Simulation summary

- ZnAs2 (zinc diarsenide) (#205): SCAN+rVV10 volume 19.1 Å³/atom [measured: ZnAs2 (P21/c): volume 23.29 Å³/atom (diffraction)]
- Ru3Al2Si (#65): PBEsol volume 12.9 Å³/atom
- C4H12Pb (#62): rVV10 volume 9.9 Å³/atom
- EuAg (#62): HSE06 volume 31.4 Å³/atom [measured: volume 29.95 Å³/atom (diffraction)]
- CaSe (R-3m): vdW-DF-cx volume 36.7 Å³/atom
- Hf2MoCd (#123): PBEsol volume 19.2 Å³/atom
- ZnNi5 (#191): PET-OMat-S (machine-learned potential) volume 12.3 Å³/atom
- SnCd2ZnSe4 (#1): r2SCAN volume 27.5 Å³/atom